Computed values

compound & space group & method & mean atomic volume [A^3/atom] & experiment \\
\hline
Nd3Ni13B2 & P6/mmm & DFT (LDA) & 12.4 & volume 13.14 Å³/atom (diffraction) \\